trigonal VSn2Se6 (vanadium tin selenide) (#162) was studied in r2SCAN+rVV10 (remark: not the ground state; doubtful), where its average volume per atom equals 24 Å³/atom.
Within TM, hexagonal Lu3O (lutetium oxide) (#193) is found to have an average volume per atom of 21 Å³/atom.
RhRu7 (P-6m2) (at 10 GPa) was studied in PBEsol, where its average volume per atom equals 14 Å³/atom.
Within r2SCAN, trigonal Sn3SeTe2 (#164) is found to have an average volume per atom of 31 Å³/atom.
MoPt2-type Ni2V (+3.6% (001) biaxial strain) was studied in HSE06, where its average volume per atom equals 12 Å³/atom. When unstrained Ni2V (Immm) is measured, the volume is 11.57 Å³/atom (diffraction).
YZnSn (P63/mmc) (+1% biaxial strain in the (0001) plane) was studied in r2SCAN, where its average volume per atom equals 23 Å³/atom.
trigonal Sn4TeS7 (#156) was studied in r2SCAN+D3(BJ), where its average volume per atom equals 24 Å³/atom.
Within MACE-MPA-0 (machine-learned potential), CdZnTiSe4 (I-4) is found to have an average volume per atom of 28 Å³/atom.
Within PBEsol, hexagonal RuZr6TeSe (#174) is found to have an average volume per atom of 20 Å³/atom.
orthorhombic YGe3 (yttrium germanide) (#63) (under 2 GPa) was studied in HSE06, where its average volume per atom equals 20 Å³/atom.
Within PET-MAD-S 1.6 (machine-learned potential), scheelite NbYO4 (+2% (001) biaxial strain) is found to have an average volume per atom of 13 Å³/atom. In the lab, unstrained NbYO4 (C2/c) shows a volume of 12.36 Å³/atom (diffraction).
rhombohedral Zr5Al2Ge3 (zirconium aluminum germanide) (#166) was studied in PET-OMat-S (machine-learned potential), where its average volume per atom equals 21 Å³/atom.
Within PBEsol, tetragonal Cu2SiTe4 (#121) is found to have an average volume per atom of 26 Å³/atom.
Within r2SCAN, MgLa2TaO6 (R-3) (-2% biaxial strain in the (11-20) plane) is found to have an average volume per atom of 12 Å³/atom.
Within SevenNet-l3i5 (machine-learned potential), rhombohedral Sc3Y2Ga2N7 (scandium yttrium gallium nitride) (#160) is found to have an average volume per atom of 12 Å³/atom.
tetragonal Zr4N2O5 (#108) (-1% (110) biaxial strain) was studied in r2SCAN+rVV10, where its average volume per atom equals 12 Å³/atom.
trigonal Mg2Al2Se5 (magnesium aluminum selenide) (#164) (under 2 GPa) was studied in rev-vdW-DF2, where its average volume per atom equals 22 Å³/atom.
Within r2SCAN, tetragonal Rb2CoF4 (rubidium cobalt fluoride) (#139) (uniaxial strain ε = -1% along [110]) is found to have an average volume per atom of 17 Å³/atom.
hexagonal Sc-Cu-Pb compound ScCuPb (#189) (+0.8% (10-10) biaxial strain) was studied in PET-MAD-S 1.6 (machine-learned potential), where its average volume per atom equals 20 Å³/atom.
Within r2SCAN, L12 Fe3Ga (Pm-3m) is found to have an average volume per atom of 12 Å³/atom. When it is measured, the volume is 12.67 Å³/atom (diffraction).
Within EAM (force field), tetragonal Ta-Pd compound TaPd7 (#139) (+3% (110) biaxial strain) is found to have an average volume per atom of 16 Å³/atom.
Within PET-OMAD-S+D3(BJ) (machine-learned potential), Cd3Zn2Se4Te (R3m) is found to have an average volume per atom of 26 Å³/atom.
Within PET-OMat-S (machine-learned potential), trigonal PbFeTeO6 (#163) (remark: doubtful: it relaxed to a cell whose proportions differ from the given one's by over 8%) is found to have an average volume per atom of 14 Å³/atom.
Within PET-MAD-S 1.6 (machine-learned potential), CsPbI3 (P4/mbm) is found to have an average volume per atom of 49 Å³/atom. As measured, CsPbI3 (Pnma) has a volume of 44.51 Å³/atom (295 K, diffraction).